We ran GGA-PBEsol on D022 Al3V [I4/mmm] and found that its average vF is 2.203 10⁵ m/s. We ran optB88-vdW on Ga3Ta [I4/mmm] and found that its atomic volume is 16.3 Å^3/atom. In experiments on it, the volume is 16.05 Å³/atom (diffraction). We ran MACE-MPA-0 (machine-learned potential) on ReW3 [P42/mmc] (remark: without LO-TO splitting) and found that its highest optical phonon frequency at Γ is 221 cm⁻¹. When zinc blende ZnS [F-43m] (at 7.5 GPa) is calculated with GGA-PBEsol, the atomic volume is 17.8 Å^3/atom. In the lab, ZnS (F-43m) at ambient pressure shows a volume of 19.84 Å³/atom (diffraction). We ran GGA-PBE on Zr4C3N [Pm-3m] (remark: doubtful: it includes the strain energy of another functional's geometry) and found that its ZrC–ZrN mixing energy (Fm-3m endmembers as reference) is -43.22 meV atom⁻¹. We ran Tersoff (force field) on SiGe [P-6m2] (+3.6% biaxial strain in the (0001) plane) and found that its E_strained − E_unstrained is 32.30 meV atom⁻¹ and its mean in-plane stress (negative in compression) is 6.377 GPa. We ran HSE06 hybrid DFT on wurtzite CdSe [P63mc] and found that its calculated lowest direct bandgap is 1.573 eV. Experiment gives it a band gap of 1.74 eV (hexagonal). We ran GGA-PBE on La2S3 [P-3m1] and found that its calculated lowest direct bandgap is 2.214 eV. As measured, La2S3 (γ, Th3P4-defect structure, I-43d) has an optical gap of 2.8 eV. When calcite-type MgCO3 (at 3 GPa) is calculated with GGA-PBEsol (remark: without LO-TO splitting), the highest optical phonon frequency at Γ is 1462 cm⁻¹. In the lab, MgCO3 (R-3c) at ambient pressure shows a highest zone-centre phonon of 1446 cm⁻¹ (single crystal, Raman). When ZnCdTe2 [R3m] is calculated with PET-OMAD-S (machine-learned potential) (remark: without LO-TO splitting), the highest optical phonon frequency at Γ is 178 cm⁻¹. We ran GGA-PBEsol on Pd2Si [Fm-3m] and found that its bulk modulus is 182 GPa. When D022 Al3Ti [I4/mmm] is calculated with GGA-PBEsol (remark: without LO-TO splitting), the highest optical phonon frequency at Γ is 349 cm⁻¹. When L12 Rh3Ta is calculated with r2SCAN meta-GGA, the calculated Eg is 0.00 eV. We ran GGA-PBEsol on TiZrN2 [R3m] and found that its crystal density is 5.206 g/cm^3, its average nearest-neighbor distance is 2.009 Å, its a is 3.354 Å, its cell parameter along the c axis is 16.42 Å and its ⟨dNN⟩ (Zr site, 4-fold coordination) is 2.118 Å. When Be2TeSe [P-4m2] is calculated with DFT-LDA, the bulk modulus is 73 GPa. We ran GGA-PBEsol on B2NP [P3m1] and found that its c44 is 167.4 GPa, its VRH Poisson's ratio is 0.166, its empirically predicted hardness HV is 29.11 GPa, its longitudinal acoustic velocity (polycrystalline average) is 12.30 km/s, its transverse wave speed cT in a polycrystalline solid is 7.785 km/s and its Debye temperature (elastic) is 1240 K.